Simulation summary

PBEsol run on Rh3Cu (#139) finished: phonon-limited resistivity at 300 K = 12.2 μΩ cm
PBEsol run on SrRhGa3 (I4mm) finished: phonon-limited resistivity at 300 K = 26.3 μΩ cm
r2SCAN run on Ti3WN4 (#35), at the lattice parameters of WMo3N4 (remark: doubtful) finished: phonon-limited resistivity at 300 K = 95.5 μΩ cm
r2SCAN run on Cu2Nb3 (#139) finished: phonon-limited resistivity at 300 K = 21.3 μΩ cm
r2SCAN run on Al2YLa (#38) finished: phonon-limited resistivity at 300 K = 91.6 μΩ cm
PBEsol run on GaPtYSr (#38) finished: phonon-limited resistivity at 300 K = 68.8 μΩ cm
r2SCAN run on Cu2Ni6C (#225) finished: phonon-limited resistivity at 300 K = 6.8 μΩ cm
r2SCAN run on CaMg3 (#194), at the lattice parameters of Mg3Y finished: phonon-limited resistivity at 300 K = 11.7 μΩ cm
PBEsol run on fcc iridium, -0.75% uniaxial deformation along [111] finished: phonon-limited resistivity at 300 K = 4.2 μΩ cm; vs experimental value: unstrained Ir (fcc, Fm-3m): resistivity 4.7 μΩ cm
r2SCAN run on BaIrGa2 (R-3m) finished: phonon-limited resistivity at 300 K = 36.9 μΩ cm
r2SCAN run on W2IrPt (P4/mmm) finished: phonon-limited resistivity at 300 K = 20.5 μΩ cm
r2SCAN run on Zn2Au2YSr (#164) finished: phonon-limited resistivity at 300 K = 23.2 μΩ cm
r2SCAN run on fluorite-type Ga2Pt (#225), +1% uniaxial deformation along [001] finished: phonon-limited resistivity at 300 K = 11.1 μΩ cm; vs experimental value: unstrained Ga2Pt (Fm-3m): resistivity 19.05 μΩ cm (single crystal, 293 K, four-probe)
r2SCAN run on PdRh (#187) (remark: doubtful: a missing or small moment may come from starting with too little spin, or none) finished: phonon-limited resistivity at 300 K = 23.4 μΩ cm
r2SCAN run on CdCa4As (#123) finished: phonon-limited resistivity at 300 K = 30.9 μΩ cm
r2SCAN run on NbTi2C2N (P3m1) finished: phonon-limited resistivity at 300 K = 34.6 μΩ cm
r2SCAN run on Ga3RuSc3Ge2 (#189) finished: phonon-limited resistivity at 300 K = 53.7 μΩ cm
r2SCAN run on ordered W0.5Mo0.5Si (#99) finished: phonon-limited resistivity at 300 K = 19.9 μΩ cm
PBEsol run on ordered Ti0.5Zr0.5 (#11), at the lattice parameters of TiTa (remark: doubtful) finished: phonon-limited resistivity at 300 K = 83.3 μΩ cm
r2SCAN run on Mo5Nb3 (#115) finished: phonon-limited resistivity at 300 K = 5.3 μΩ cm
PBEsol run on CuNi2Zr (#119) finished: phonon-limited resistivity at 300 K = 8.4 μΩ cm
r2SCAN run on NbSiAs (#129), -2% (110) biaxial strain finished: phonon-limited resistivity at 300 K = 35.4 μΩ cm; vs experimental value: unstrained NbSiAs (P4/nmm): resistivity 410 μΩ cm (300 K)
PBEsol run on TiHfIr2 (P4/mmm) finished: phonon-limited resistivity at 300 K = 22.3 μΩ cm
PBEsol run on Al9Nb2Ta (#69) (remark: doubtful) finished: phonon-limited resistivity at 300 K = 23.8 μΩ cm
r2SCAN run on Zr2AgAl (I4/mmm) finished: phonon-limited resistivity at 300 K = 28.3 μΩ cm
r2SCAN run on MgSr2Zn (Fm-3m) finished: phonon-limited resistivity at 300 K = 33.7 μΩ cm
r2SCAN run on PtMo2B2 (#71) finished: phonon-limited resistivity at 300 K = 32.5 μΩ cm
PBEsol run on RhMoV6 (#65) finished: phonon-limited resistivity at 300 K = 13.7 μΩ cm
PBEsol run on GaAgSr2 (#225) finished: phonon-limited resistivity at 300 K = 36.0 μΩ cm
r2SCAN run on AlZn2Sc (#123), at the lattice parameters of ScZn2Ga finished: phonon-limited resistivity at 300 K = 14.0 μΩ cm
PBEsol run on Al2AgNi (#225) finished: phonon-limited resistivity at 300 K = 7.4 μΩ cm
PBEsol run on ScGeSb (#129) finished: phonon-limited resistivity at 300 K = 29.4 μΩ cm